First-principles data

formula & symmetry & system & theory & remark & result & lab value \\
\hline
Ru$_{2}$SrPbO$_{6}$ & Imm2, no. 44 & - & DFT-PBEsol & - & formation energy per atom -1.48 eV/atom & - \\
Fe$_{3}$Mn & P4/mmm, no. 123 & (100) in-plane biaxial strain of +2% & MEAM (force field) & - & volume 12.1 Å^3/atom & - \\
PdSrO$_{2}$ & P4/mmm, no. 123 & (100) in-plane biaxial strain of +1% & AM05 & - & DOS near E$_{F}$ (about ±0.2 eV) 0.538 states/eV per atom; mean Fermi velocity ⟨v$_{F}$⟩ 2.532 10⁵ m/s & - \\
Cu$_{5}$Fe$_{3}$ & Pmm2, no. 25 & - & DFT-PBE & - & formation energy per atom 0.12 eV/atom & - \\
bcc gallium & Im-3m, no. 229 & - & DFT-PBEsol & doubtful & relative energy vs. the Cmce polymorph 20.77 meV per atom & - \\
potassium calcium iodide & P4/mbm, no. 127 & - & PET-MAD-S 1.6 (machine-learned potential) & - & volume 43.6 Å^3/atom & - \\
HfZnSi$_{2}$O$_{7}$ & C2, no. 5 & - & MACE-MPA-0 (machine-learned potential) & - & wavenumber of the lowest-lying optical phonon at the Brillouin zone centre (negative if imaginary) -29.39 cm⁻¹ & - \\
PtRuGeSi & P2$_{1}$, no. 4 & (010) in-plane biaxial strain of +3% & PET-OMat-S (machine-learned potential) & - & volume 14.7 Å^3/atom & - \\
CsSrCl3 & Cm & - & optB88-vdW & doubtful & volume 36.1 Å^3/atom & - \\
fluorite-type CuAl$_{2}$ & - & (001) in-plane biaxial strain of -1.5% & DFT-PBEsol & without LO-TO splitting & ω$_{max}$(Γ) 308 cm⁻¹ & - \\
Ni$_{3}$W$_{2}$Si & P6$_{3}$/mmc, no. 194 & - & DFT-PBE & - & DOS near E$_{F}$ (about ±0.4 eV) 0.939 states/eV per atom & - \\
hcp platinum & - & (0001) in-plane biaxial strain of +1.5% & DFT-PBEsol & - & volume 15.3 Å^3/atom & unstrained Pt (Fm-3m): volume 15.08 Å³/atom (diffraction) \\
HfZrN$_{2}$ & P4/mmm, no. 123 & - & DFT-PBEsol & - & ρ 10.66 g cm⁻³; average nearest-neighbor distance 2.263 Å; a-axis length 3.200 Å; unit-cell parameter c 4.530 Å; average Hf-site bond length (6 nearest neighbors) 2.263 Å & - \\
In2Ga3AlP6 & P3m1 & on the lattice of In2Ga3AlAs6 & r2SCANh & - & calculated E$_{g}$ (direct) 1.279 eV & - \\
edgarbaileyite (Hg$_{6}$Si$_{2}$O$_{7}$) & - & (010) in-plane biaxial strain of +2% & DFT-PBEsol & - & a-axis length 12.08 Å; b-axis lattice constant 7.307 Å; unit-cell parameter c 6.147 Å; ρ 9.005 g cm⁻³; average nearest-neighbor distance 1.869 Å; d$_{min}$(Hg–first shell) 2.198 Å & Hg6Si2O7 (C2/m): a = 11.725, b = 7.698, c = 5.967 Å (Guinier X-ray powder diffraction, on the paper's own axes); unstrained Hg6Si2O7 (edgarbaileyite, C2/m): density 9.11 g/cm³ (calculated from cell data, X-ray cell) \\
hexagonal sodium antimonide & P6$_{3}$/mmc, no. 194 & under 1.5 GPa pressure & DFT-r2SCAN & - & volume 27.3 Å^3/atom & Na3Sb (P63/mmc) at ambient pressure: volume 29.48 Å³/atom (diffraction) \\
K2Zn3P2Cl2 & Ima2 & - & PBE0@PBE & - & calculated band-gap energy 3.72 eV & - \\
Mo$_{2}$NbSe$_{4}$ & C2/m, no. 12 & - & SevenNet-l3i5 (machine-learned potential) & - & formation energy per atom -0.52 eV/atom & - \\
ZnInAlO4 & Imma & -4.5% uniaxial strain along [010] & DFT-r2SCAN & doubtful & harmonic mean of the directional hole effective masses 1.791 m_0 & - \\
W$_{4}$SSe$_{7}$ & P3m1, no. 156 & -2% axial strain in the [11-20] direction & PBE+D3(BJ) & - & volume 19.3 Å^3/atom & - \\
ZnCdTe$_{2}$ & P3m1, no. 156 & (0001) in-plane biaxial strain of -0.5% & DFT-PBE & - & a-axis length 4.474 Å; unit-cell parameter c 7.457 Å; ρ 5.563 g cm⁻³; average nearest-neighbor distance 2.718 Å; d$_{min}$(Cd–first shell) 2.808 Å; longest center-to-vertex distance in the Cd coordination polyhedron 2.843 Å & - \\
spinel cadmium chromium selenide & Fd-3m, no. 227 & - & SCAN & - & magnetization M 0.86 μB per atom & saturation moment per atom 0.803 μB (spinel) \\
Ga$_{4}$PBi$_{2}$Sb & I-42m, no. 121 & +4.5% axial strain in the [001] direction & DFT-PBEsol & - & volume 28.0 Å^3/atom & - \\
Ni$_{6}$PSn$_{2}$ & P-62m, no. 189 & using the Ni$_{6}$BSn$_{2}$ cell parameters & DFT-PBE & - & average nearest-neighbor distance 2.328 Å; average P-site bond length (9 nearest neighbors) 2.256 Å & - \\
ScB$_{6}$N$_{7}$ & Fmm2, no. 42 & - & r2SCAN+D3(BJ) & - & ρ 2.663 g cm⁻³; average nearest-neighbor distance 1.474 Å; a-axis length 6.127 Å; b-axis lattice constant 18.95 Å; unit-cell parameter c 4.465 Å; average Sc-site bond length (3 nearest neighbors) 1.956 Å & - \\
Co$_{4}$NbTa & R-3m, no. 166 & - & MACE-MPA-0 (machine-learned potential) & without LO-TO splitting & ω$_{max}$(Γ) 326 cm⁻¹ & - \\
wurtzite zinc sulfide & P6$_{3}$mc, no. 186 & +2.4% axial strain in the [11-20] direction & Stillinger-Weber (force field) & - & volume 19.9 Å^3/atom & unstrained ZnS (P63mc): volume 19.81 Å³/atom (diffraction) \\
Sn$_{2}$Zn$_{3}$Pt$_{3}$ & Pmm2, no. 25 & +2% [100] uniaxial strain, lateral dimensions fixed & DFT-r2SCAN & - & DOS near E$_{F}$ (about ±0.2 eV) 0.279 states/eV per atom; strain energy 2.374 meV per atom; uniaxial tensile stress (negative in compression) 2.175 GPa & - \\
fcc ruthenium & - & - & DFT-r2SCAN & - & DOS near E$_{F}$ (about ±0.2 eV) 1.032 states/eV per atom; mean Fermi velocity ⟨v$_{F}$⟩ 7.161 10⁵ m/s; polycrystalline shear modulus in the Voigt-Reuss-Hill approximation 193.0 GPa; Young's modulus (Voigt–Reuss–Hill average) 485.6 GPa; C$_{11}$ 502.6 GPa; C$_{12}$ 250.1 GPa & Ru (P63/mmc): shear modulus 172 GPa, Young's modulus 430 GPa \\
pyrite-type nickel disulfide & - & - & PET-MAD-S 1.6 (machine-learned potential) & - & volume 14.7 Å^3/atom & volume 15.24 Å³/atom (135 K, diffraction) \\
L11 NiCu & R-3m & - & DFT (LDA) & - & volume 10.4 Å^3/atom & - \\
TiZrBa$_{2}$O$_{6}$ & Fm-3m, no. 225 & - & rigid-ion Morse (force field) & - & volume 13.7 Å^3/atom & - \\